Nb2CGe MAX phase in P63/mmc was studied in DFT-r2SCAN (remark: without LO-TO splitting), where its highest zone-center phonon equals 600 cm-1.
ilmenite magnesium metastannate ((0001) plane strained biaxially by -1.5%, remaining dimensions unchanged) was studied in DFT-PBEsol, where its electron effective mass equals 0.30 m_e.
Within DFT-PBEsol, HfSiC$_2$ in P3m1, No. 156 (uniaxially strained by +2% along [0001]) is found to have a volume of 13.0 Å³/atom.
Within DFT-r2SCAN, PdAu in R$\bar{3}$m, No. 166 ((10$\bar{1}$0)-plane biaxial strain: +0.75%) is found to have a density of states within about 0.2 eV of the Fermi level of 0.568 states/eV per atom and a mean Fermi velocity of 5.593 10⁵ m/s.
Within DFT-PBEsol, Pb$_4$SnTe$_5$ in C2/m, No. 12 ((100)-plane biaxial strain: -0.5%) is found to have a hole mass (harmonic mean over directions) of 0.080 m_e, an energy relative to the unstrained cell of 0.427 meV/atom and a mean in-plane stress, positive in tension of -0.390 GPa.
Ca$_2$Mn$_2$N in P4/mmm, No. 123 was studied in DFT-PBE, where its volume equals 19.2 Å³/atom.
Within DFT-r2SCAN, rutile ZnF2 in P42/mnm is found to have a calculated smallest direct gap of 4.165 eV. In the lab, it shows a band gap of 7.0 eV.
Within SCC-DFTB (tight binding), Ag in Fm-3m (+3% uniaxial strain along [110]) is found to have a volume of 19.3 Å³/atom. Measurements on unstrained Ag (Fm-3m) find a volume of 16.87 Å³/atom (diffraction).
Within DFT-r2SCAN, ZrAg$_5$Sn$_2$ in Pmm2, No. 25 ((100) plane strained biaxially by +2%, remaining dimensions unchanged) is found to have a mean distance to the nearest neighbour of 2.951 Å, a shortest distance from Sn to its first shell of neighbours of 2.952 Å and a longest distance from Sn to its first shell of neighbours of 3.466 Å.
Within DFT-PBE, CePbSc$_2$O$_6$ in R32, No. 155 is found to have a density of 6.533 g/cm³, a mean distance to the nearest neighbour of 2.144 Å, a lattice constant a of 5.779 Å, a lattice constant c of 14.06 Å and a mean distance from the Sc site to its 6 nearest neighbours of 2.123 Å.
SiSn in P6$_3$mc, No. 186 was studied in DFT-r2SCAN, where its energy relative to the Cm structure equals 30.36 meV/atom.
Sr$_2$TiSnO$_6$ in Fm$\bar{3}$m, No. 225 ((001)-plane biaxial strain: -1%) was studied in DFT-PBEsol, where its calculated band gap equals 3.21 eV.
PdNi$_3$ in P4/mmm, No. 123 (uniaxially strained by -3.6% along [110]) was studied in AM05, where its magnetic moment equals 0.55 μB/atom. In the lab, unstrained Ni0.75Pd0.25 (alloy, Fm-3m) shows a saturation moment per atom of 0.59 μB.
ZrSi$_3$O$_8$ in C2/m, No. 12 was studied in DFT-r2SCAN, where its volume equals 8.9 Å³/atom.
Within DFT-PBE, LiRhCuBi in F$\bar{4}$3m, No. 216 is found to have a formation energy of -0.07 eV/atom.
Within DFT-PBEsol, ScTaO4 in C2/c is found to have a mean distance from the Sc site to its 8 nearest neighbours of 2.230 Å.
Ta$_2$NbN$_3$ in P$\bar{6}$, No. 174 ((0001)-plane biaxial strain: +1%) was studied in DFT-PBEsol, where its density of states within about 0.2 eV of the Fermi level equals 0.107 states/eV per atom, its energy relative to the unstrained cell equals 4.620 meV/atom and its mean in-plane stress, positive in tension equals 6.663 GPa.
Within DFT-r2SCAN, CaGe$_2$O$_5$ in P$\bar{1}$, No. 2 (uniaxially strained by +3% along [010]) (remark: doubtful) is found to have a hole mass (harmonic mean over directions) of 2.933 m_e.
Within PET-MAD-S 1.6 (machine-learned potential), NbZrN2 in P-6m2 is found to have a formation energy of -1.66 eV/atom.
Within DFT-PBEsol, Mg$_3$ZnO$_4$ in P4/mmm, No. 123 (under an applied pressure of 10 GPa) is found to have a lowest optical phonon at the zone centre (negative if imaginary) of 152.0 cm⁻¹.
Within MACE-MPA-0 (machine-learned potential), VTaSi$_2$ in R$\bar{3}$m, No. 166 is found to have a volume of 15.1 Å³/atom.
NaScO$_2$ in I4$_1$/amd, No. 141 was studied in DFT-HSE06, where its calculated smallest direct gap equals 5.330 eV.
A sheet of CuSn3O4 was studied in DFT-PBEsol, where its calculated band gap equals 0.00 eV.
Within MACE-MPA-0 (machine-learned potential), TaNb$_4$CN$_4$ in P3m1, No. 156 is found to have a volume of 11.1 Å³/atom.